PET-OMat-S (machine-learned potential) predicts that TaTi₅C₄Si₂ (#164) has a G_Hill of 127.4 GPa, an E_Hill of 313.2 GPa, an elastic tensor component C11 of 342.6 GPa, an elastic tensor component C12 of 107.0 GPa, an elastic tensor component C13 of 116.5 GPa and an elastic tensor component C33 of 370.9 GPa.

PBE predicts that Co₂NiSi₆ (#164) ((112̄0) plane strained biaxially by +1.2%) has a cell parameter a of 3.817 angstrom, a unit-cell edge length c of 9.461 angstrom, a mass density of 4.852 g/cc, a mean nearest-neighbour (NN) spacing of 2.317 angstrom, a smallest first-neighbour distance of silicon of 2.304 angstrom and a maximum distance from Si to its first-shell neighbors of 2.735 angstrom.

rev-vdW-DF2 predicts that CdSnO₂ (#99) (with the lattice vectors of PbSnO₂) (remark: without LO-TO splitting) has an ω_max(Γ) of 490 cm-1.

r2SCAN+rVV10 gives HfZr4CN4 (R-3m) a DOS near EF (about ±0.2 eV) of 0.288 states/eV per atom.

GFN1-xTB (tight binding) predicts that ordered InP₀.₂₅As₀.₇₅ (#121) has a bulk modulus K of 56 GPa.

PBE predicts that Y₃Ti₂AlO₉ (#164) has a DOS near EF (about ±0.4 eV) of 0.330 states/eV per atom, a DOS spin polarization near EF of 15.61 % and a maximum local spin moment of 0.313 μB.

PBE gives a nanosheet of ReW₂S₃Se₃ (remark: doubtful) a work function of 4.05 eV.

PBE gives tetragonal BaNi₂As₂ (#139) (pressurized to 3 GPa) a cell parameter a of 4.114 angstrom, a unit-cell edge length c of 11.60 angstrom, a mass density of 6.842 g/cc, a mean nearest-neighbour (NN) spacing of 2.562 angstrom, a smallest first-neighbour distance of arsenic of 2.352 angstrom and a maximum distance from As to its first-shell neighbors of 2.352 angstrom. When BaNi2As2 (I4/mmm) at ambient pressure is measured, a = 4.112, c = 11.54 Å.

r2SCAN gives ordered Sn₀.₅Ge₀.₅Te (#12) (ordered variant in C2/m) a computed bandgap energy of 0.18 eV.

PBEsol gives BaPb₂Ti₃O₉ (#65) (remark: doubtful: it includes the strain energy of another functional's geometry) an E_f of -2.69 eV atom⁻¹.

MACE-MPA-0 (machine-learned potential) predicts that Pt8GeSi7 (Pm) has a wavenumber of the lowest-lying optical phonon at the Brillouin zone centre (negative if imaginary) of 19.20 cm-1.

PBEsol predicts that Ga2AlAs3 (P3m1) (+2% uniaxial strain along [11-20], other dimensions held) has a strain energy per atom of 3.624 meV/atom and a longitudinal stress in uniaxial tension (+) or compression (−) of 2.535 GPa.

GFN1-xTB (tight binding) predicts that α-gallia (#167) (under biaxial strain of +2% in the (0001) plane, other dimensions fixed) has a wavenumber of the lowest-lying optical phonon at the Brillouin zone centre (negative if imaginary) of 63.99 cm-1.

PET-OMAD-S (machine-learned potential) predicts that Zn₅S₃SeTe (#20) has a bulk modulus K of 67 GPa.

r2SCAN predicts that Ga3InAlN5 (Cm) (on the lattice of Sc3InAlN5) has a mean nearest-neighbour (NN) spacing of 2.033 angstrom and an average distance from the Ga site to its 6 nearest neighbors of 2.249 angstrom.

HSE06 gives zinc-blende indium monoarsenide (#216) ((001) plane strained biaxially by -3%) (remark: doubtful: it includes the strain energy of another functional's geometry) a strain energy per atom of 16.70 meV/atom.

PBE gives FePt₂Ni₄ (#166) ((0001) plane strained biaxially by -0.8%) an ε⊥ (normal to the (0001) plane) of 0.565 %.

PBEsol predicts that Ti2Co2GeSi (P-6) has a DOS near EF (about ±0.4 eV) of 0.762 states/eV per atom.

revPBE predicts that TaW₃ (#223) has an E_f of 0.11 eV atom⁻¹.

SCAN predicts that Si2N2O (Cmc21) (+2% uniaxial strain along [100], other dimensions held) has a hole effective mass (harmonic mean over directions) of 1.984 mₑ.

PBE predicts that Mg₃Zn₄O₇ (#160) has a volume per atom of 12.3 A^3/atom.

MACE-MPA-0 (machine-learned potential) gives ordered Hf₀.₂₅Ti₀.₇₅Si (#47) (-2.25% [001] uniaxial strain) a strain energy per atom of 2.899 meV/atom and a longitudinal stress in uniaxial tension (+) or compression (−) of -2.717 GPa.

PET-OMat-S (machine-learned potential) gives RuFe (Pm-3m) an E_f of 0.17 eV atom⁻¹.

PBE+D2 predicts that Sr₂MnFeO₆ (#123) ((100) plane strained biaxially by +1.6%) has a DOS near EF (about ±0.2 eV) of 0.223 states/eV per atom, a DOS spin polarization near EF of 37.51 % and a maximum local spin moment of 2.838 μB.

CHGNet 0.3.0 (machine-learned potential) predicts that RuSi₂ (#225) has a volume per atom of 15.8 A^3/atom.

rev-vdW-DF2 gives Pb₂TiNbO₆ (#123) (pressurized to 10 GPa) a volume per atom of 12.5 A^3/atom.

HSE06@PBE gives In₂GaP₃ (#156) ((0001) plane strained biaxially by +1.5%) a computed Eg (direct) of 1.153 eV.

PBE gives InAl₂As₃ (#156) (with the lattice vectors of InAl₂Sb₃) a G_Hill of 24.07 GPa, an E_Hill of 48.10 GPa, an elastic tensor component C11 of 48.54 GPa, an elastic tensor component C12 of 0.91 GPa, an elastic tensor component C13 of -1.91 GPa and an elastic tensor component C33 of 52.79 GPa.

PBEsol predicts that α-NaAlO2 (R-3m) (-2.4% biaxial strain in the (0001) plane) (remark: doubtful) has a hole effective mass (harmonic mean over directions) of 1.025 mₑ.

PBEsol0 predicts that ScInAl₂N₄ (#156) has a computed bandgap energy of 3.49 eV.

r2SCAN gives ordered Cd₀.₂₅Zn₀.₇₅S (#156) a computed bandgap energy of 1.99 eV. Measurements on Cd0.25Zn0.75S (alloy, P63mc) find a band gap of 3.2 eV (film, optical absorption).

HSE06@PBE gives AgAsO₂ (#5) (+1.5% [001] uniaxial strain) a computed Eg (direct) of 3.857 eV.